First-principles data

| compound | symmetry | case | theory | remark | calculated band gap [eV] | experiment |
|---|---|---|---|---|---|---|
| LaInS2 | R-3m | -1.5% biaxial strain in the (0001) plane | GW (G0W0@PBEsol) | - | 2.11 | - |
| D019 Ti3Sn | P63/mmc | +1.5% uniaxial strain along [0001] | DFT-r2SCAN | - | 0.00 | - |
| CuAl2-type Mo2B | - | +1% uniaxial strain along [001] | vdW-DF3-opt1 | - | 0.00 | unstrained Mo2B (I4/mcm): band gap 0 eV (a metal, no gap) |
| AlSiSb | P3m1 | +3% biaxial strain in the (11-20) plane | M06-2X | - | 2.17 | - |
| Rh4As4Te3Se | R3 | - | mBEEF | - | 0.55 | - |
| Hf3PtS2Se6 | P2/m | +1% uniaxial strain along [010], other dimensions held | r2SCAN50 | - | 3.13 | - |
| Sn3Sb | I-42d | - | DFT-HSE06 | - | 0.00 | - |
| PdS2Br6 | P-1 | on the lattice of PdSe2Br6 | DFT (LDA) | - | 1.21 | - |
| K6Na6BiAs3 | Cm | - | WC | doubtful: the gap is so narrow that the bands may be crossed or inverted | 0.03 | - |
| CdMnSSe | Pmm2 | spins alternating (110) planes | DFT-HSE06 | - | 2.34 | - |
| SrPbMgH6 | P3m1 | +1.2% shear strain between [0001] and [1-100] | SCAN0 | - | 3.06 | - |
| Cd5Hg3S8 | P3m1 | P3m1 order with 25% unlike pairs | DFT-HSE06 | - | 1.06 | - |